Crystal & Symmetry & System & Functional & Remark & Theoretical E$_{gap}$ [eV] & lab value \\
\hline
Ag$_{2}$CdSiSSe$_{3}$ & Cm & - & HSE06 & - & 1.46 & - \\
Y$_{2}$PdGa$_{2}$ (010) surface & C2/m & 4.3 Å slab & BEEF-vdW & - & 0.00 & - \\
Ta$_{3}$W$_{4}$Mo$_{2}$ (0001) surface & P$\bar{3}$m1 & 16.5 Å slab & HSE06 & - & 0.00 & - \\
HfO$_{2}$ & Pmn2$_{1}$ & - & HSE06 & - & 5.45 & HfO2 (amorphous): band gap = 5.7 eV (electron energy loss spectroscopy) \\
ordered Sn$_{0.5}$Ge$_{0.5}$ (10$\bar{1}$0) surface & P6$_{3}$mc & 11.2 Å thick hydrogen-passivated film & HSE12s & - & 0.99 & - \\
Co2HfSi2 & Fmmm & - & HSE06 & - & 0.00 & - \\
ordered Sc$_{0.5}$In$_{0.25}$Al$_{0.25}$N (110) surface & P4mm & 4.5 Å slab & HSE06 & - & 2.39 & - \\
LaPdGe$_{2}$Si (100) surface & I4mm & 6.7 Å slab & HSE12s & - & 0.00 & - \\
Mg2GeO4 & Fd-3m & - & HSE06 & - & 5.28 & Mg2GeO4 (spinel, Fd-3m): optical gap = 5.1 eV (film, spectroscopic ellipsometry) \\
In$_{4}$AlN$_{2}$As$_{3}$ & R3m & - & HSE06 & - & 0.00 & - \\
La$_{2}$Co$_{2}$Ge$_{2}$N & C2/m & - & HSE06 & - & 0.00 & - \\
MgC$_{2}$ & C2/m & - & HSE06 & - & 3.63 & - \\
Zr3Pd2NiAl3 & P-62m & - & HSE06 & - & 0.00 & - \\
Ag2SiTe3 & Cc & - & HSE06 & - & 1.05 & - \\
SrNiSi$_{2}$ (10$\bar{1}$0) surface & R$\bar{3}$m & 6.7 Å slab & LDA & - & 0.00 & - \\
Sc$_{2}$SbSe (001) surface & Pmmn & 13.8 Å slab & r²SCAN & - & 0.00 & - \\
MgZrSb (001) surface & I4/mmm & 22.1 Å slab & LDA (VWN) & - & 0.00 & - \\
Cs$_{2}$CuMnCl$_{6}$ (100) surface & I4/mmm & 7.2 Å slab & PBEsol & - & 0.69 & - \\
GdCuCd (10$\bar{1}$0) surface & P$\bar{6}$2m & 6.4 Å slab & HSE06 & - & 0.00 & - \\
Ru3Rh & Imm2 & - & HSE06 & - & 0.00 & - \\
Ag$_{2}$CuSbSe$_{4}$ (100) surface & I$\bar{4}$2m & 5.7 Å slab & BEEF-vdW & - & 0.00 & - \\
MgZrAg & P4/nmm & (101) surface, 12.6 Å film & HSE12 & - & 0.00 & - \\
Hf$_{2}$TaAg & Ama2 & - & HSE06 & - & 0.00 & - \\
Ga3AlN2P2 & R3m & (11-20) surface, 7.0 Å film & HSE06 & - & 1.83 & - \\
YSiO & R$\bar{3}$m & - & HSE06 & - & 1.15 & - \\
ScAg2Zn & P4mm & (110) surface, 11.7 Å film & r²SCAN & - & 0.00 & - \\
CsMg$_{2}$Hg$_{2}$As$_{3}$ & Pmmm & - & SG4 & doubtful: the gap is so narrow that the bands may be crossed or inverted & 0.04 & - \\
BaCu & R$\bar{3}$m & - & SG4 & - & 0.00 & - \\
ordered In$_{0.5}$Al$_{0.5}$P$_{0.75}$As$_{0.25}$ & P3m1 & - & r²SCAN & - & 1.80 & - \\
GeI2 & R-3m & - & OFR2 & - & 2.02 & GeI2 (P-3m1): band gap = 2.59 eV (optical measurement) \\
CoTeS & P3m1 & sheet, 1 layer & HSE06 & - & 0.00 & - \\
SiS & Cmc21 & - & HSE06+D3(BJ) & - & 0.65 & - \\